Calculated properties

1. MnNi5 (space group Cmmm): r2SCAN+rVV10 total magnetic moment per atom 1.17 μB/atom
2. Lu2PbF2 (space group R-3m): rVV10 (remark: without LO-TO splitting) top zone-centre optical mode 311 cm^-1
3. GaAl3N4 (space group P3m1), uniaxial strain ∥ [0001]: +1.5%, transverse dimensions constant: HSE06 hybrid DFT theoretical lowest direct bandgap 4.528 eV; vs observed: Al0.75Ga0.25N (alloy, wurtzite, P63mc): band gap 5.25 eV (film, 300 K, deep-UV photoluminescence)
4. LaNi4Ge (space group Cmmm): r2SCAN meta-GGA D(E) averaged from about 0.2 eV below to about 0.2 eV above EF 0.633 states/eV per atom, polarization-averaged intraband plasma energy 3.934 eV, mean ρ0 × λ over crystal directions 11.53 10⁻¹⁶ Ω m²
5. RbCdIrI2Br2Cl2 (space group P1): PET-MAD-S 1.6 (machine-learned potential) polycrystalline transverse sound velocity 1.137 km s⁻¹, θD^el 116.3 K
6. TiZrVSe6 (space group R3), at the lattice parameters of TiZrSnSe6: r2SCAN+rVV10 D(E) averaged from about 0.2 eV below to about 0.2 eV above EF 0.407 states/eV per atom, spin polarisation near the Fermi level 67.04 %, maximum local spin moment 1.536 μB
7. KCoO2 (space group P4/nmm): PBEsol+DMFT (remark: not the ground state) largest long-lived d-shell local moment in the paramagnetic state 3.652 μB, largest instantaneous d-shell moment m_inst 3.691 μB
8. KRhTe2 (space group R-3m): DFT-LDA electron effective mass m* 0.20 mₑ
9. Ti3VCN (space group Imm2): r2SCAN meta-GGA cell length a 4.039 angstrom, unit cell dimension b 4.221 angstrom, unit-cell edge length c 8.740 angstrom, ρ_calc 4.916 g/cc, average nearest-neighbor distance ⟨dNN⟩ 2.025 angstrom
10. Ca2TaNbO7 (space group Cm): DFT (PBEsol) average volume per atom 15.8 Å3/atom
11. RbAu3Te2 (space group P-3m1): PBEsol+D3(BJ) (remark: doubtful: it relaxed to a cell whose proportions differ from the given one's by over 8%; without LO-TO splitting) top zone-centre optical mode 211 cm^-1
12. Ta2Ti (space group I4/mmm): DFT (PBEsol) θD^el 232.0 K
13. Rb2PdSSe (space group Imm2): DFT (PBEsol) lowest zone-centre optic mode frequency (negative when imaginary) 55.50 cm^-1, mean electronic dielectric constant ε∞ 6.091, orientationally averaged refractive index in the long-wavelength limit 2.468
14. KCu4S3 (space group P4/mmm): DFT (PBEsol) ρph(300 K) in the ab plane 45.62 micro-ohm cm, phonon resistivity ρph parallel to c at room temperature 262.8 micro-ohm cm, electron-phonon coupling constant λ 0.247, conduction-electron mean free path at room temperature 4.829 nm; vs observed: resistivity 120 μΩ cm (single crystal, in the basal plane, 295 K, dc four-probe), resistivity 244 μΩ cm (polycrystal, 298 K, conductivity, pressed pellet)
15. ReRh2 (space group Cmcm), under biaxial strain of +2% in the (010) plane, other dimensions fixed: SevenNet-0 (machine-learned potential) ΔE vs. the undeformed cell 18.09 meV atom⁻¹, average in-plane stress (tensile positive) 9.304 GPa
16. inverse perovskite Sc3AlC: DFT (PBEsol) Hill shear modulus 87.80 GPa, Young's modulus (Voigt–Reuss–Hill average) 206.6 GPa, second-order elastic constant C11 234.4 GPa, second-order elastic constant C12 42.46 GPa, second-order elastic constant C44 82.75 GPa, Poisson's ratio (Hill) 0.176